Simulation summary

## monoclinic AlNbO4 (C2/m), +3% uniaxial strain along [010], other dimensions held
HSE results
computed VBM–CBM gap: 5.01 eV

## Ga2O3 (R-3, rhombohedral), at 3 GPa
r²SCAN results
min. optical phonon freq. at Γ (imag. as negative): 137.4 cm⁻¹
mean electronic dielectric constant ε_∞: 3.831
polarization-averaged long-wavelength refractive index: 1.957
linear birefringence (e-ray index minus o-ray index): -0.089
observed: Ga2O3 (C2/m) at ambient pressure: refractive index = 1.92 (at 589 nm); Ga2O3 (β, C2/m) at ambient pressure: electronic permittivity = 3.6

## LaPt2Al3 (P6/mmm)
HSE results
formation energy per atom: -1.12 eV per atom

## MgSrNI (P-6m2, hexagonal)
GGA-PBEsol results
C13: 26.33 GPa
C33: 105.8 GPa
C44: 15.95 GPa
ν_VRH: 0.316
speed of sound (longitudinal, polycrystalline): 4.241 km s⁻¹
shear sound speed (polycrystalline): 2.201 km s⁻¹

## CuPdAsS (P4/nmm, tetragonal)
PBEsol+DMFT results
long-time d-shell moment in the paramagnet (maximum over sites): 0.022 μB
largest instantaneous d-shell moment m_inst: 0.847 μB
quasiparticle mass enhancement factor m*/m_b: 1.020

## Ni7Cu (Fm-3m)
optB88-vdW results
formation energy per atom: 0.01 eV per atom

## SnAl4Ga2La4Ge (Imm2, orthorhombic)
r²SCAN results
average distance between Sn and its 3 nearest neighbours: 2.603 Å

## Al4PAsSb2 (I-42m)
r²SCAN results
D_calc: 3.745 g/cm^3
⟨d_NN⟩: 2.485 Å
lattice parameter a: 5.870 Å
c: 11.77 Å
average distance between Al and its 4 nearest neighbours: 2.547 Å

## GeInSbSe (P3m1, trigonal)
rev-vdW-DF2 results
min. optical phonon freq. at Γ (imag. as negative): 36.53 cm⁻¹

## ZnHgMg2S4 (P-4m2, tetragonal)
optB88-vdW results
formation energy per atom: -1.27 eV per atom

## α-GaAgO2 (R-3m, rhombohedral), -1% uniaxial strain along [0001]
r²SCAN results
remark: without LO-TO splitting
highest-frequency Γ mode without LO–TO splitting: 681 cm⁻¹
observed: unstrained GaAgO2 (3-layer polytype, R-3m): highest zone-centre phonon = 674 cm⁻¹ (powder, Raman)

## Al3BN4 (P-43m), +1% biaxial strain in the (110) plane
GGA-PBEsol results
min. optical phonon freq. at Γ (imag. as negative): 328.3 cm⁻¹
mean electronic dielectric constant ε_∞: 4.923
polarization-averaged long-wavelength refractive index: 2.219

## Au2CuVTe4 (P-42m)
HSE results
D_calc: 7.139 g/cm^3
⟨d_NN⟩: 2.592 Å
lattice parameter a: 6.235 Å
c: 6.096 Å
average distance between Au and its 4 nearest neighbours: 2.698 Å

## CaBaLi2As2 (P-3m1, trigonal)
HSE results
computed VBM–CBM gap: 1.23 eV

## AlCuI4 (I-4, tetragonal)
PET-MAD-S 1.6 (machine-learned potential) results
largest normal-mode wavenumber at the simulation cell's Brillouin-zone center: 337.6 cm⁻¹

## TiSi3C4 (Amm2)
r²SCAN results
remark: doubtful
direction-averaged hole mass m_h (harmonic mean): 1.978 m_0

## Bi2Mn2Ba (I4/mmm, tetragonal), at 1.5 GPa
HSE results
computed minimum direct band gap: 0.804 eV
maximum local spin moment: 4.567 μB
observed: Bi2Mn2Ba (ThCr2Si2-type, I4/mmm) at ambient pressure: ordered moment = 3.83 μB (single crystal, for Mn, 4 K, single-crystal neutron diffraction)

## YLiOS (P4/nmm, tetragonal)
r²SCAN results
remark: doubtful
direction-averaged hole mass m_h (harmonic mean): 0.717 m_0

## Pb4S2SeTe (P4mm, tetragonal), +3% uniaxial strain along [100]
HSE results
computed VBM–CBM gap: 0.41 eV

## Heusler AlCu2Ti
LDA results
density of states within about 0.2 eV of the Fermi energy: 0.403 states/eV per atom
average Fermi velocity: 5.168 10⁵ m/s

## HgCd2MgS4 (Pm, monoclinic), -1.2% uniaxial strain along [001]
r²SCAN results
d_max from Mg to its first coordination shell: 2.467 Å
average strain perpendicular to the loading direction: 0.427 %

## Mg3Hg2Te5 (R3m)
GGA-PBEsol results
formation energy per atom: -0.55 eV per atom

## zinc-blende CdSe (F-43m), +3% uniaxial strain along [110]
optB86b-vdW results
strain energy per atom: 3.044 meV atom⁻¹
uniaxial tensile stress (negative in compression): 1.122 GPa

## Ti2As (P4/nmm, tetragonal)
HSE results
min. optical phonon freq. at Γ (imag. as negative): -65.17 cm⁻¹